Calculated properties

| Compound | Space group | Method | Volume [Å³ per atom] | lab value |
|---|---|---|---|---|
| hcp Pd | P63/mmc, #194 | RPBE | 15.8 | Pd (Fm-3m): volume 14.71 Å³/atom (diffraction) |